DFT results

Task: estimate the AM05 result for As2Ga3N [P3m1, #156].
Answer: N(E) within ~0.2 eV of E_F 0.098 states/eV per atom

Task: estimate the r2SCAN result for MgS2 [P6_3/mmc, #194].
Answer: theoretical E_g^dir 1.436 eV

Q: What does r2SCAN give for AlGaIn4Lu4N10 [Pm, #6] (using the Sc4In4AlGaN10 cell parameters)?
A: The theoretical E_g^dir is 2.239 eV.

Task: estimate the TPSS result for ScAlO3 [R3] (-0.5% biaxial strain in the (0001) plane).
Answer: theoretical band-gap energy 4.66 eV

Q: What does LDA give for AgGaO2 [P3m1, #156]?
A: The atomic volume is 12.6 Å^3/atom.
Measurements on AgGaO2 (Pna21) find a volume of 13.59 Å³/atom (293 K, diffraction).

Q: What does PBEsol give for zinc-blende CdS [F-43m] (at 1 GPa)?
A: The atomic volume is 24.4 Å^3/atom.
As measured, CdS (F-43m) at ambient pressure has a volume of 24.81 Å³/atom (diffraction).

Task: estimate the PBE0 result for wurtzite BP [P6_3mc, #186].
Answer: theoretical band-gap energy 2.49 eV
Measurements on BP (phase not stated) find a band gap of 2.1 eV (indirect, approximate).

Task: estimate the PBEsol+U result for anatase O2Ti (at 4 GPa).
Answer: theoretical E_g^dir 2.865 eV
Experiment gives O2Ti (anatase, I41/amd) at ambient pressure a smallest direct gap of 3.98 eV (experiment quoted from earlier work).

Q: What does LDA give for Ga5AlN6 [P31m] (+3% biaxial strain in the (0001) plane)?
A: The atomic volume is 11.8 Å^3/atom.

Task: estimate the MACE-MPA-0 (machine-learned potential) result for B2 FeRh [Pm-3m, #221].
Answer: polycrystalline longitudinal elastic wave velocity v_l 5.377 km/s, transverse sound velocity v_t of the polycrystalline aggregate 2.492 km/s and Debye temperature derived from elastic moduli 349.1 K

Task: estimate the PBE+U result for CaCoLaO4 [P2_12_12_1, #19].
Answer: atomic volume 14.9 Å^3/atom

Task: estimate the optB88-vdW result for Ca2MoO6Ti [Fm-3m, #225].
Answer: atomic volume 12.0 Å^3/atom

Task: estimate the LDA result for Cl6NaPb2Rb [P4/mmm, #123] (at 6 GPa).
Answer: electron effective mass m* 0.36 mₑ

Task: estimate the HSEsol result for a freestanding sheet of Te2W (under an in-plane biaxial strain of +2%).
Answer: ionisation energy 5.13 eV

Q: What does PBE give for CsO6S2 [R-3m, #166]?
A: The electron effective mass m* is 0.26 mₑ.

Task: estimate the PBE result for Li7NaO4 [Cm, #8] (biaxial ε_∥ = +0.5%, (010) plane).
Answer: atomic volume 9.5 Å^3/atom

Q: What does PBE+U give for K3MnO7Sn2 [C2/c, #15]?
A: The atomic volume is 19.6 Å^3/atom.

Task: estimate the PBEsol0 result for GeC [P3m1] (-3% biaxial strain in the (0001) plane).
Answer: theoretical band-gap energy 3.43 eV

Task: estimate the PET-OMat-S (machine-learned potential) result for NiSi2Ti [P4/mmm, #123] (biaxial ε_∥ = -1%, (001) plane).
Answer: strain energy E_s 1.814 meV/atom and half-trace of the in-plane stress tensor (compression negative) -2.310 GPa

Task: estimate the PBE result for MnTe2 [Pa-3, #205].
Answer: N(E) within ~0.4 eV of E_F 0.809 states/eV per atom, spin polarization near E_F -71.37 % and largest on-site spin moment 1.229 Bohr magnetons
In experiments on MnTe2 (Pa-3), the ordered moment is 4.28 μB (for Mn, at 4 K).

Q: What does non-SCC DFTB (tight binding) give for C3Si5 [P-43m, #215]?
A: The atomic volume is 15.0 Å^3/atom.

Task: estimate the WC result for AsBrCu2 [P3m1, #156].
Answer: N(E) within ~0.2 eV of E_F 0.327 states/eV per atom and ⟨v_F⟩ 5.350 10⁵ m/s

Task: estimate the r2SCAN result for Si3TiV4 [I4/mcm, #140] (biaxial ε_∥ = -1.5%, (001) plane) (remark: doubtful: the average over energy may be far from the value at the Fermi level itself, and can even change the other way).
Answer: N(E) within ~0.4 eV of E_F 0.781 states/eV per atom

Q: What does PBEsol give for CrN3NbTi [P3m1, #156] (biaxial ε_∥ = -2%, (11-20) plane)?
A: The N(E) within ~0.2 eV of E_F is 0.407 states/eV per atom, the spin polarization near E_F is -6.28 %, the largest on-site spin moment is 2.099 Bohr magnetons, the strain energy E_s is 14.16 meV/atom and the half-trace of the in-plane stress tensor (compression negative) is -12.02 GPa.

Task: estimate the PET-OMat-S (machine-learned potential) result for Ag3O4P [C2/c, #15] (biaxial ε_∥ = +2%, (010) plane).
Answer: strain energy E_s 2.406 meV/atom and half-trace of the in-plane stress tensor (compression negative) 1.282 GPa

Task: estimate the vdW-DF-cx result for spinel Cr2FeS4 [Fd-3m, #227] (at 4 GPa).
Answer: N(E) within ~0.4 eV of E_F 0.501 states/eV per atom, spin polarization near E_F 81.14 % and largest on-site spin moment 2.908 Bohr magnetons
Measurements on Cr2FeS4 (Fd-3m) at ambient pressure find an ordered moment of 3.69 μB (for Fe, 4 K, neutron powder diffraction).

Q: What does HSE06@PBE give for HfS6SnZr [P3m1, #156] ((0001)-plane biaxial strain: +2%, cell clamped out of plane)?
A: The theoretical E_g^dir is 2.603 eV.

Q: What does CHGNet 0.3.0 (machine-learned potential) give for Al2BaHfO6 [P4/mmm, #123]?
A: The atomic volume is 10.7 Å^3/atom.

Q: What does PBEsol give for GaN4Pb2Ta [P4mm, #99] (at 3 GPa)?
A: The atomic volume is 14.3 Å^3/atom.

Task: estimate the PBEsol result for PbSi11 [Cm] (remark: doubtful: it includes the strain energy of another functional's geometry).
Answer: formation enthalpy 0.11 eV/atom

Q: What does PBE give for AlCo [R-3m, #166] (biaxial ε_∥ = -0.5%, (0001) plane)?
A: The lattice strain perpendicular to the (0001) planes is 0.226 %.

Task: estimate the rigid-ion Morse (force field) result for CaO6SrZr2 [Imm2, #44] (remark: without LO-TO splitting).
Answer: highest phonon wavenumber at q = 0 (without LO–TO splitting) 928 cm-1